Simulation summary

- Ba2NbZrO6 [P4/mmm]: GGA-PBEsol lattice parameter along the a axis 4.134 Å, c-axis lattice parameter 8.286 Å, mass per unit volume 6.506 g/cm^3, nearest-neighbor distance averaged over all atoms 2.223 Å, shortest Zr nearest-neighbour distance 2.067 Å, maximum first-shell bond length around zirconium 2.121 Å
- YScGaN3 [P3m1], (0001) in-plane biaxial strain of -1.2%: GGA-PBEsol lattice parameter along the a axis 3.194 Å, c-axis lattice parameter 7.739 Å, mass per unit volume 5.966 g/cm^3, nearest-neighbor distance averaged over all atoms 2.224 Å, shortest Y nearest-neighbour distance 2.333 Å, maximum first-shell bond length around yttrium 2.338 Å
- GaAlAs2 [P3m1], (0001) in-plane biaxial strain of -1.6%: GGA-PBEsol lattice parameter along the a axis 3.947 Å, c-axis lattice parameter 6.652 Å, mass per unit volume 4.563 g/cm^3, nearest-neighbor distance averaged over all atoms 2.435 Å, shortest Ga nearest-neighbour distance 2.439 Å, maximum first-shell bond length around gallium 2.465 Å
- NaMgAs [P4/nmm]: GGA-PBEsol lattice parameter along the a axis 4.382 Å, c-axis lattice parameter 7.129 Å, mass per unit volume 2.966 g/cm^3, nearest-neighbor distance averaged over all atoms 2.778 Å, shortest Na nearest-neighbour distance 2.966 Å, maximum first-shell bond length around sodium 3.638 Å; vs measured: a = 4.417, c = 7.13 Å (diffraction)
- zinc telluride [F-43m]: GGA-PBEsol lattice parameter along the a axis 6.069 Å, mass per unit volume 5.735 g/cm^3, nearest-neighbor distance averaged over all atoms 2.628 Å, shortest Te nearest-neighbour distance 2.628 Å, maximum first-shell bond length around tellurium 2.628 Å; vs measured: a = 6.1 Å (cubic), density = 5.636 g/cm³ (cubic, single crystal, 298 K)
- LaH2F [P6/mmm], ε_[11-20] = +2%, uniaxial: GGA-PBEsol lattice parameter along the a axis 4.142 Å, c-axis lattice parameter 4.608 Å, mass per unit volume 3.831 g/cm^3, nearest-neighbor distance averaged over all atoms 2.326 Å, shortest La nearest-neighbour distance 2.304 Å, maximum first-shell bond length around lanthanum 2.415 Å
- gamma-HFeO2 [Cmcm], external pressure of 2.5 GPa: r²SCAN (remark: not the ground state) lattice parameter along the a axis 3.029 Å, c-axis lattice parameter 3.904 Å, shortest Fe nearest-neighbour distance 1.984 Å, maximum first-shell bond length around iron 2.081 Å; vs measured: HFeO2 (Cmcm): a = 3.06, b = 12.51, c = 3.87 Å (diffraction, on the paper's own axes)
- MgZnSn2O6 [R3]: GGA-PBE lattice parameter along the a axis 5.350 Å, c-axis lattice parameter 14.30 Å, mass per unit volume 5.943 g/cm^3, nearest-neighbor distance averaged over all atoms 2.060 Å, shortest Zn nearest-neighbour distance 2.057 Å, maximum first-shell bond length around zinc 2.057 Å